Q: What does r2SCAN give for NiCo6Ge (P-6m2, hexagonal)?
A: The c13 is 107.5 GPa, the c33 is 373.9 GPa, the c44 is 77.09 GPa, the highest spin moment of any atom is 1.857 μ_B, the orbital magnetic moment μ_L of the most magnetic species is 0.077 μ_B and the VRH Poisson's ratio is 0.386.

Q: What does HSE06 give for Mo2TaNbAs6 (Cm, monoclinic) (at 3 GPa)?
A: The calculated band gap is 0.00 eV.

Q: What does GW (G₀W₀@r2SCAN) give for Mg4ZnS5 (R3m) (-1.5% uniaxial strain along [11-20])?
A: The calculated band gap is 4.43 eV.

Task: estimate the PBEsol+DMFT result for BaTi2AlO6 (Cm) (+1% uniaxial strain along [001]).
Answer: largest long-lived d-shell local moment in the paramagnetic state 0.985 μ_B and max. instantaneous d moment 1.381 μ_B

Task: estimate the HSE06+D3 result for zinc thiogallate (P-3m1, trigonal).
Answer: CBM effective mass 0.26 m_e

Task: estimate the r2SCAN result for AgMgInTe3 (Cm, monoclinic).
Answer: CBM effective mass 0.12 m_e

Q: What does PET-OMAD-S+D3(BJ) (machine-learned potential) give for aluminum monoxide (Imm2, orthorhombic) (-2% biaxial strain in the (010) plane)?
A: The ΔE vs. the undeformed cell is 8.884 meV per atom and the mean biaxial stress (tension positive) is -4.984 GPa.

Q: What does PBEsol give for LaAu4Sn3 (P4/mmm, tetragonal)?
A: The formation energy is -0.39 eV per atom.

Task: estimate the r2SCAN result for NaLi2AgI4 (I-4).
Answer: relative energy E_rel (reference: I-42m ordering) -1.136 meV per atom

Task: estimate the r2SCAN result for Ga2Si2O7 (C2/m, monoclinic).
Answer: CBM effective mass 0.40 m_e

Q: What does PET-OMat-S (machine-learned potential) give for Ni3N2 (R-3c, rhombohedral)?
A: The c11 is 235.3 GPa, the c12 is 278.6 GPa, the c13 is 169.2 GPa, the c33 is 157.6 GPa and the c44 is 25.47 GPa.

Q: What does r2SCAN+D3(BJ) give for 21H-silicon carbide (+1.5% biaxial strain in the (0001) plane)?
A: The ΔE vs. the undeformed cell is 8.803 meV per atom and the mean biaxial stress (tension positive) is 8.918 GPa.

Task: estimate the HSEsol result for zirconium germanate (I41/a, tetragonal) (-1% biaxial strain in the (001) plane).
Answer: calculated lowest direct band-gap energy E_dir 5.996 eV

Q: What does r2SCAN give for Hf2ZrCo (Cmc21) (-1.6% uniaxial strain along [100])?
A: The largest Zr–ligand distance in the first coordination shell is 2.557 angstrom and the mean transverse strain ε_trans is 0.542 %.

Task: estimate the PBEsol result for TiNiZn4Cd2 (P4/mmm).
Answer: crystallographic density D_x 8.151 g/cm^3, mean distance to the closest neighbouring atom 2.664 angstrom, lattice parameter a 5.878 angstrom, c-axis length 3.496 angstrom and average nearest-neighbor distance at the 12-coordinate Ti site 2.863 angstrom

Q: What does PBEsol give for Ca3SiN3 (R-3)?
A: The volume per atom is 15.2 Å³/atom.

Task: estimate the optB88-vdW result for Zr2Ti4TaMoGe4 (I4mm, tetragonal).
Answer: calculated band gap 0.00 eV

Task: estimate the r2SCAN result for ZnIn2GeO6 (R3, rhombohedral) (-2.4% uniaxial strain along [0001]).
Answer: volume per atom 11.1 Å³/atom

Q: What does PET-OMat-S (machine-learned potential) give for Al4CO4 (Cmc21) (+1% biaxial strain in the (001) plane)?
A: The volume per atom is 12.8 Å³/atom.
Measurements on unstrained Al4CO4 (Cmc21) find a volume of 12.46 Å³/atom (diffraction).

Task: estimate the PET-OMat-S+D3(BJ) (machine-learned potential) result for C18H12N4 (P-1).
Answer: volume per atom 10.6 Å³/atom
In experiments on it, the volume is 11.19 Å³/atom (295 K, diffraction).

Q: What does PET-OMat-S+D3(BJ) (machine-learned potential) give for C12H12O4 (C2/m, monoclinic) (remark: doubtful: it relaxed to a cell whose proportions differ from the given one's by over 8%)?
A: The lowest zone-centre optic mode frequency (negative when imaginary) is 71.73 cm-1.

Task: estimate the PET-OMat-S (machine-learned potential) result for MnFe3Ni12 (P4/mmm, tetragonal) (on the lattice of MnPd3Ni12).
Answer: c44 103.7 GPa, VRH Poisson's ratio 0.271, isotropic aggregate V_P 5.428 km s⁻¹, transverse wave speed c_T in a polycrystalline solid 3.044 km s⁻¹ and Θ_D (elastic) 442.9 K

Task: estimate the PBEsol result for InAl7As7P (Cm) (at 6 GPa).
Answer: volume per atom 21.6 Å³/atom

Task: estimate the PBEsol result for WRh4Al3 (I4/mmm).
Answer: volume per atom 13.8 Å³/atom